Calculated properties

r²SCAN predicts that rhombohedral CsLuO2 [R32, #155] has a calculated VBM–CBM gap of 3.56 eV. r²SCAN predicts that tetragonal TcAlGe [I4mm, #107] has a calculated VBM–CBM gap of 0.46 eV. GGA-PBEsol gives monoclinic Na2Ti5O11 [C2/m, #12] a calculated VBM–CBM gap of 3.01 eV. GW (G0W0 from r2SCAN) gives tetragonal MgGaAlSe4 [I-4, #82] a calculated VBM–CBM gap of 3.92 eV. HSE06 predicts that LiCu5Be(BF4)F12 [P-1] has a calculated VBM–CBM gap of 4.55 eV. HSE06 gives rhombohedral Li2ZrTeO6 [R3, #146] a calculated VBM–CBM gap of 4.90 eV. Experimentally, it has an optical gap of 4.06 eV (at an unstated temperature). DD-RSH-CAM with spin-orbit coupling gives rhombohedral RbCl3 [R-3m, #166] a calculated VBM–CBM gap of 5.46 eV. r²SCAN predicts that monoclinic BaSi2O4(OH)2·2H2O [P2_1/c, #14] has a calculated VBM–CBM gap of 5.87 eV. HSE06 predicts that orthorhombic Na2Ge3O7 [Cmc2_1, #36] has a calculated VBM–CBM gap of 5.00 eV. HSE06 gives elpasolite Cs2KGaF6 a calculated VBM–CBM gap of 8.69 eV. HSE06 predicts that trigonal NaBaLuF6 [P312, #149] has a calculated VBM–CBM gap of 8.63 eV. GGA-PBEsol gives YRu3Si2 [P6/mmm] a calculated VBM–CBM gap of 0.00 eV.